First-principles data

When rhombohedral Al<sub>7</sub>As<sub>4</sub>Sb<sub>3</sub> (R3) (+2.4% uniaxial strain along [0001], other dimensions held) is calculated with LDA, the theoretical band gap is 1.3 eV. Measurements on Al7As4Sb3 (alloy, F-43m) find a band gap of 1.64 eV (film, photocurrent spectrum). When rhombohedral Lu<sub>2</sub>S<sub>3</sub> (R-3m) (+2% biaxial strain in the (0001) plane) is calculated with vdW-DF-C09, the theoretical band gap is 2.1 eV. Experimentally, unstrained Lu2S3 (R-3c) has a band gap of 3.44 eV (295 K, optical absorption edge). When Mg2GeO4 (I-42d) (-1.5% biaxial strain in the (001) plane) is calculated with DD-r²SCANH, the theoretical band gap is 7.0 eV. In the lab, Mg2GeO4 (spinel, Fd-3m) shows an optical gap of 5.1 eV (film, spectroscopic ellipsometry). When Cr3Si-type Mo<sub>3</sub>Si is calculated with rSCAN, the theoretical band gap is 0.0 eV. When Mo3Si (Pm-3n) is measured, the band gap is 0 eV (a metal, no gap). When Ti3VCrN5 (R3m) (+1% biaxial strain in the (0001) plane) is calculated with HSE06 (remark: doubtful: the cell isn't fully relaxed), the theoretical band gap is 0.0 eV. When tetragonal Mg<sub>2</sub>CdTe<sub>3</sub> (I4/mmm) is calculated with PBEsol, the theoretical band gap is 0.0 eV. We ran PBEsol on YMn₂C₂ (I4/mmm, tetragonal) (antiferromagnetic order between adjacent (110) planes) and found that its theoretical band gap is 0.0 eV. When monoclinic BaGe<sub>2</sub>O<sub>3</sub> (C2/c) (at 2 GPa) is calculated with evGW0@PBEsol, the theoretical band gap is 2.7 eV. When monoclinic B<sub>4</sub>SbAsP<sub>2</sub> (Pm) (+1.5% shear strain between [010] and [001]) is calculated with M06-2X, the theoretical band gap is 3.1 eV. We ran LDA on CdGeGa₂O₅ (P3m1, No. 156) and found that its theoretical band gap is 0.5 eV. We ran HSE06 on monoclinic Rb<sub>4</sub>Te<sub>3</sub>Se (Pm) (-1.5% biaxial strain in the (001) plane) and found that its theoretical band gap is 1.6 eV. When NaIn2Br3 (C2/c) (C2 order with 56% unlike pairs) is calculated with CAM-B3LYP, the theoretical band gap is 5.0 eV.